First-principles data

PW91 gives trigonal W₃MoSe₅Te₃ [P3m1, #156] (-1.5% (0001) biaxial strain) a calculated band gap of 0.25 eV.
SCAN predicts that L10 TiGa [P4/mmm, #123] (+2.4% (001) biaxial strain) has a volume of 15.8 Å³ per atom.
r2SCAN gives orthorhombic Sn₃GeO₈ [Immm, #71] (+0.5% (100) biaxial strain) a hole mass (harmonic mean over directions) of 1.416 m_e, an energy relative to the unstrained cell of 0.469 meV/atom and a mean in-plane stress, positive in tension of 1.692 GPa.
PET-OMAD-S (machine-learned potential) gives trigonal AuScSe₂ [P3m1, #156] (+2.4% biaxial strain in (112̄0), no Poisson relaxation) (remark: without LO-TO splitting) a highest zone-center phonon frequency of 292 cm⁻¹.
PBE predicts that rhombohedral Ba₂HgB₂O₆ [R3̄m, #166] (under 7.5 GPa) has a mean electron effective mass of 0.40 electron masses.
PBEsol gives orthorhombic Fe₆CoNi [Amm2, #38] (+1% (001) biaxial strain) a net magnetic moment of 2.16 μB per atom.
PBEsol predicts that trigonal AgAlO₂ (silver aluminate) [P3m1, #156] has a formation energy of -1.60 eV per atom.
LDA predicts that cubic SiO₂ (silica) [Fd3̄m, #227] (under uniaxial strain of -2.4% in the [111] direction) has a volume of 16.8 Å³ per atom. As measured, unstrained SiO2 (Fd-3m) has a volume of 15.04 Å³/atom (diffraction).
PBE predicts that marcasite-type cobalt diarsenide (under uniaxial strain of +1% in the [100] direction) has a longest distance from Co to its first shell of neighbours of 2.378 Å and a mean transverse strain of -0.374 %.
SCAN predicts that trigonal TaPb₂CGe₂ [P3m1, #156] has a density of states within about 0.2 eV of the Fermi level of 0.426 states/eV per atom.
SevenNet-l3i5 (machine-learned potential) gives trigonal PbAl₂ZrO₆ [P3̄m1, #164] an elastic constant C44 of 78.14 GPa.
r2SCAN predicts that orthorhombic PbCr₂O₄ [Ama2, #40] has a net magnetic moment of 0.86 μB per atom.
r2SCAN+D3(BJ) predicts that orthorhombic VOCl (vanadium(III) oxychloride) [Pmmn, #59] (-1.6% (001) biaxial strain) has a longest distance from Cl to its first shell of neighbours of 2.360 Å and a strain normal to the (001) plane of 1.681 %.
rVV10 gives WMoSe2Te2 [P3m1] a calculated band gap of 0.49 eV.
PBEsol gives tetragonal Al₂PbSnO₆ [P4/mmm, #123] a density of states within about 0.2 eV of the Fermi level of 0.329 states/eV per atom.
r2SCAN gives alpha-silicon nitride (+2% (0001) biaxial strain) a calculated smallest direct gap of 4.936 eV. Measurements on unstrained Si3N4 (P31c) find an optical gap of 5.6 eV (powder, diffuse reflectance edge).
PBEsol predicts that Cr3Si [Pm-3n] (-1% biaxial strain in the (110) plane) has a volume of 11.0 Å³ per atom. Experimentally, unstrained Cr3Si (Pm-3n) has a volume of 11.81 Å³/atom (diffraction).
r2SCAN predicts that rhombohedral ZnSiN₂ (zinc silicon nitride) [R3m, #160] has an elastic constant C13 of 91.18 GPa, an elastic constant C33 of 381.5 GPa, an elastic constant C44 of 81.05 GPa, a Poisson's ratio (Hill average) of 0.275, a longitudinal speed of sound in a polycrystal of 8.171 km/s and a transverse speed of sound in a polycrystal of 4.555 km/s.
PBE gives tetragonal Mn₇OsRu₈Sn₈ [I4/mmm, #139] a lattice constant a of 8.480 Å and a lattice constant c of 12.03 Å.
MACE-MPA-0 (machine-learned potential) predicts that BaAgAs [P63/mmc] has a volume of 28.3 Å³ per atom. In experiments on it, the volume is 27.32 Å³/atom (diffraction).
MACE-MPA-0 (machine-learned potential) predicts that trigonal Li₆CdIn₅ [P3m1, #156] (-2.4% (0001) biaxial strain) has a volume of 19.1 Å³ per atom.
vdW-DF-C09 predicts that tetragonal BiNbO₄ (bismuth niobate) [I4̄m2, #119] (under 5 GPa) has a calculated smallest direct gap of 1.840 eV. As measured, BiNbO4 (P-1) at ambient pressure has a band gap of 3.36 eV (powder, diffuse reflectance).
PBEsol gives hexagonal HfZr [P6̄m2, #187] (+3% (0001) biaxial strain) a density of states within about 0.2 eV of the Fermi level of 0.879 states/eV per atom, an energy relative to the unstrained cell of 21.21 meV/atom and a mean in-plane stress, positive in tension of 4.977 GPa.
LDA predicts that cubic BiI (bismuth monoiodide) [F4̄3m, #216] (remark: doubtful: it includes the strain energy of another functional's geometry) has a formation energy of 0.37 eV per atom. In the lab, BiI (C2/m) shows a formation enthalpy of -13.33 kcal/mol (298 K).
r2SCAN+D3(BJ) gives trigonal Al₄TeSeS₂ [P3m1, #156] (under 1.5 GPa) a lowest optical phonon at the zone centre (negative if imaginary) of 29.57 cm⁻¹.
PBE gives trigonal HgMg₃S₃Se [P3m1, #156] (remark: without LO-TO splitting) a highest zone-center phonon frequency of 359 cm⁻¹.
PET-OMat-S (machine-learned potential) gives orthorhombic CuHfTiP₃ [Pmm2, #25] (remark: without LO-TO splitting) a highest zone-center phonon frequency of 323 cm⁻¹.
PBEsol gives orthorhombic AuAgAl₄ [Cccm, #66] a density of 6.647 g/cm³, a mean distance to the nearest neighbour of 2.656 Å, a lattice constant a of 5.361 Å, a lattice constant b of 8.687 Å, a lattice constant c of 8.855 Å and a mean distance from the Ag site to its 10 nearest neighbours of 2.716 Å.
PBE gives orthorhombic WIn₂B₂ [Imm2, #44] ([100], [010] shear strain component = +3.38%) a density of states within about 0.2 eV of the Fermi level of 0.333 states/eV per atom.
RPBE predicts that Mg5CdO6 [P2/m] (on the lattice of Mg5ZnO6) has a hole mass (harmonic mean over directions) of 1.157 m_e.
RPBE predicts that Li6CdCl8 [Fm-3m] has a bulk modulus of 20 GPa.
revPBE gives monoclinic KNaH₂S₂ [Pm, #6] a mean electron effective mass of 0.40 electron masses.